formula & symmetry & case & lab value & method & remark & calculated energy band gap [eV] \\
\hline
Zn2GeON2 & No. 36 & - & - & HSE & - & 2.6 \\
Li2BaCdAs2 & P3m1 & - & - & HSE & - & 1.0 \\
mercurous fluoride & No. 139 & - & - & HSE & - & 2.0 \\
YCuS2 & No. 166 & - & - & HSE & - & 2.2 \\
CsRbH2 & P4/mmm & start: HSE06 & - & GW (G₀W₀@HSE06) & - & 4.8 \\
Tb3AuO6 & No. 2 & - & - & r²SCAN & 4f levels left out & 2.2 \\
Si4BC4S & No. 156 & - & - & HSE & - & 2.2 \\
Sc2Se2IBr & Pmm2 & - & - & DD-r2SCANH with spin-orbit coupling & - & 2.5 \\
rhodium vanadate & No. 109 & - & - & r²SCAN & - & 0.4 \\
Lu2SnTe4 & No. 12 & - & - & r2SCAN+rVV10 & - & 1.3 \\
Ba2Sb2Se5 & No. 164 & - & - & HSE & - & 0.8 \\
TlBiCdTe3 & No. 186 & - & - & r2SCAN+rVV10 & - & 0.8 \\
CdPt3O6 & No. 65 & - & - & HSE & - & 1.2 \\
yttrium metaborate & No. 4 & - & - & HSE & - & 7.0 \\
spinel MnFe2O4 & Fd-3m & - & MnFe2O4 (Fd-3m): band gap = 1.5 eV (nanostructure, 6 nm, diffuse reflectance) & HSE & - & 1.6 \\
spinel Y2CdSe4 & No. 227 & - & - & HSE & - & 1.5 \\